{"formula": "LiBiNb2O6", "sg": "P4/mmm, tetragonal", "xc": "revPBE", "electronic density of states near the Fermi level (within about 0.2 eV) [states/eV per atom]": 0.408}
{"formula": "Pt5TlAs", "sg": "P4/mmm, tetragonal", "xc": "LDA", "electronic density of states near the Fermi level (within about 0.2 eV) [states/eV per atom]": 0.202}
{"formula": "Ni4SiGe3", "sg": "Pm, monoclinic", "case": "at 6 GPa", "xc": "LDA", "electronic density of states near the Fermi level (within about 0.2 eV) [states/eV per atom]": 0.278}
{"formula": "CsScBr2Cl", "sg": "P4/mmm, tetragonal", "case": "+2.25% biaxial strain in the (110) plane", "xc": "RPBE", "electronic density of states near the Fermi level (within about 0.2 eV) [states/eV per atom]": 0.828, "strain energy Es [meV/atom]": 5.325, "average in-plane stress (tensile positive) [GPa]": 0.898}
{"formula": "HgGaSSe", "case": "sheet, -1% biaxial strain in its plane", "xc": "LDA", "electronic density of states near the Fermi level (within about 0.2 eV) [states/eV per atom]": 0.301, "strain energy Es [meV/atom]": 1.711, "mean in-plane 2D stress (positive = tensile) [N/m]": -1.023}
{"formula": "TaWN2", "sg": "P4/mmm, tetragonal", "case": "on the lattice of TaNbN2", "xc": "GGA-PBEsol", "electronic density of states near the Fermi level (within about 0.2 eV) [states/eV per atom]": 0.538}
{"formula": "Ga2Se2Te", "case": "sheet, on the lattice of Sb2Se2Te", "xc": "LDA", "remark": "doubtful", "electronic density of states near the Fermi level (within about 0.2 eV) [states/eV per atom]": 0.557}
{"formula": "AlCu", "sg": "Pmmn, orthorhombic", "case": "+3.6% biaxial strain in the (010) plane, other dimensions held", "xc": "GGA-PBEsol", "electronic density of states near the Fermi level (within about 0.2 eV) [states/eV per atom]": 0.295, "Fermi-surface average of vF [10⁵ m/s]": 8.258}
{"formula": "collapsed tetragonal CaFe2As2", "xc": "TPSS", "electronic density of states near the Fermi level (within about 0.2 eV) [states/eV per atom]": 0.487}
{"formula": "FePtPdNi", "sg": "Pmmm, orthorhombic", "xc": "GGA-PBE", "electronic density of states near the Fermi level (within about 0.2 eV) [states/eV per atom]": 0.837, "Fermi-surface average of vF [10⁵ m/s]": 3.332, "spin polarisation in the vicinity of the Fermi level [%]": -53.44, "largest local magnetic moment (spin contribution) [Bohr magnetons]": 3.092}
{"formula": "GaAl", "sg": "P-3m1", "case": "+3.6% biaxial strain in the (0001) plane", "xc": "revPBE", "electronic density of states near the Fermi level (within about 0.2 eV) [states/eV per atom]": 0.383}
{"formula": "CuCl2", "sg": "P21/c", "xc": "PBE+D3(BJ)", "electronic density of states near the Fermi level (within about 0.2 eV) [states/eV per atom]": 0.745}
{"formula": "ThRu2", "sg": "Fd-3m, cubic", "xc": "AM05", "remark": "doubtful: the average over energy may be far from the value at the Fermi level itself, and can even change the other way", "electronic density of states near the Fermi level (within about 0.2 eV) [states/eV per atom]": 1.224}
{"formula": "ZrFePdSi2", "sg": "I-4m2", "xc": "r²SCAN", "electronic density of states near the Fermi level (within about 0.2 eV) [states/eV per atom]": 0.474}
{"formula": "PdPt2Ni", "sg": "Pmmm, orthorhombic", "xc": "LDA", "electronic density of states near the Fermi level (within about 0.2 eV) [states/eV per atom]": 1.834, "Fermi-surface average of vF [10⁵ m/s]": 2.678, "spin polarisation in the vicinity of the Fermi level [%]": -6.73, "largest local magnetic moment (spin contribution) [Bohr magnetons]": 0.148}
{"formula": "PtPdSi2", "sg": "Pmn2_1, orthorhombic", "case": "+2% biaxial strain in the (010) plane", "xc": "TPSS", "electronic density of states near the Fermi level (within about 0.2 eV) [states/eV per atom]": 0.287}
{"formula": "NbW3Mo2", "sg": "Amm2, orthorhombic", "xc": "r²SCAN", "electronic density of states near the Fermi level (within about 0.2 eV) [states/eV per atom]": 0.416}
{"formula": "Pd2SbHg", "sg": "Fm-3m", "xc": "r²SCAN", "electronic density of states near the Fermi level (within about 0.2 eV) [states/eV per atom]": 0.370}
{"formula": "TiMoRu2N2", "sg": "P4mm, tetragonal", "xc": "LDA", "electronic density of states near the Fermi level (within about 0.2 eV) [states/eV per atom]": 0.774}
{"formula": "In3GaBi4", "sg": "Cm, monoclinic", "xc": "PW91", "remark": "doubtful", "electronic density of states near the Fermi level (within about 0.2 eV) [states/eV per atom]": 0.095}
{"formula": "ZrHfCl6", "sg": "P-31m, trigonal", "xc": "LDA", "remark": "doubtful", "electronic density of states near the Fermi level (within about 0.2 eV) [states/eV per atom]": 0.349}
{"formula": "In4AsN3", "sg": "Cm, monoclinic", "xc": "LDA", "electronic density of states near the Fermi level (within about 0.2 eV) [states/eV per atom]": 0.111}
{"formula": "NiSi2", "sg": "Fm-3m", "xc": "GGA-PBE", "electronic density of states near the Fermi level (within about 0.2 eV) [states/eV per atom]": 0.304, "Fermi-surface average of vF [10⁵ m/s]": 6.817}
{"formula": "SrMn2As2", "sg": "P-3m1, trigonal", "xc": "GGA-PBEsol", "electronic density of states near the Fermi level (within about 0.2 eV) [states/eV per atom]": 0.381, "largest local magnetic moment (spin contribution) [Bohr magnetons]": 3.443, "experiment": "ordered moment = 3.6 μB (trigonal CaAl2Si2-type, for Mn, neutron diffraction)"}